Simulation summary

crystal & space group & system & theory & remark & result & experiment \\
\hline
PtCuSn$_2$ & #164 & +1.6% equibiaxial strain in (0001) & PET-OMAD-S (machine-learned potential) & - & strain energy per atom 5.125 meV/atom; ⟨σ$_∥$⟩ (tension positive) 2.554 GPa & - \\
Mg3SiGe2N6 & P31m & P31m order with 33% unlike pairs & r²SCAN & doubtful: it includes the strain energy of another functional's geometry & ΔE relative to the P31m ordered structure (67% unlike pairs) 9.459 meV/atom & - \\
CdHgZnSe$_3$ & #156 & - & r²SCAN & without LO-TO splitting & highest-frequency Γ mode without LO–TO splitting 216 cm^-1 & - \\
Si$_2$CN$_4$ & #41 & +1.2% equibiaxial strain in (001) & PBE+D3(BJ) & - & theoretical lowest direct bandgap 4.399 eV & - \\
Ca3Mn2O7 & Cmcm & -1.2% biaxial strain in the (001) plane & LDA & - & maximum site-projected spin moment 2.764 μB & - \\
HfZrTiN3 & P3m1 & -1.5% biaxial strain in the (0001) plane & PW91 & - & mean density of states in a window of roughly ±0.2 eV centred on E$_F$ 0.345 states/eV per atom & - \\
SnSrTi$_2$O$_6$ & #99 & - & MACE-MPA-0 (machine-learned potential) & doubtful: it relaxed to a cell whose proportions differ from the given one's by over 8%; without LO-TO splitting & highest-frequency Γ mode without LO–TO splitting 851 cm^-1 & - \\
Hf$_2$Zr$_2$C$_3$N & #166 & -2.4% equibiaxial strain in (0001) & GGA-PBE & - & V/N 12.2 A^3/atom & - \\
LaY$_3$N$_4$ & #65 & -2% equibiaxial strain in (001) & GGA-PBEsol & - & theoretical energy band gap 0.00 eV & - \\
Hf$_3$N$_4$ & #220 & - & PET-OMAD-S (machine-learned potential) & - & formation enthalpy -1.56 eV per atom & - \\
AlBNP & #187 & -2% equibiaxial strain in (0001) & PBE+D3 & - & V/N 14.3 A^3/atom & - \\
MoS$_2$ & - & nanosheet, uniaxial strain of +3% parallel to the shortest primitive vector & GGA-PBEsol & without LO-TO splitting & highest-frequency Γ mode without LO–TO splitting 469 cm^-1 & - \\
Ni3Fe & I4/mmm & +1.2% biaxial strain in the (001) plane & CHGNet 0.3.0 (machine-learned potential) & - & V/N 11.0 A^3/atom & unstrained Ni3Fe (Pm-3m): volume = 11.14 Å³/atom (diffraction) \\
Ta$_6$CN$_2$ & #12 & +2.4% equibiaxial strain in (001) & LDA & - & mean density of states in a window of roughly ±0.2 eV centred on E$_F$ 0.423 states/eV per atom & - \\
TaNb2CN2 & P-6m2 & - & TPSS & - & mean density of states in a window of roughly ±0.2 eV centred on E$_F$ 0.411 states/eV per atom & - \\
ZrGeO$_4$ & #119 & +4.5% equibiaxial strain in (110) & LDA & - & softest optical mode frequency at q = 0 (negative if unstable) 144.1 cm^-1; average ε$_∞$ 4.516; direction-averaged n(0) 2.125 & - \\